First-principles data

According to SevenNet-l3i5 (machine-learned potential), hexagonal VPd₃ (P6₃/mmc) has an isotropic shear modulus μ (Hill approximation) of 45.46 GPa, a polycrystalline Young's modulus (Hill) of 125.2 GPa, an elastic constant C11 of 248.3 GPa, an elastic constant C12 of 145.7 GPa, an elastic constant C13 of 116.7 GPa and an elastic constant C33 of 274.1 GPa. When VPd3 (I4/mmm) is measured, the shear modulus is 75.5 GPa (ultrasonic sound velocities at 10 MHz).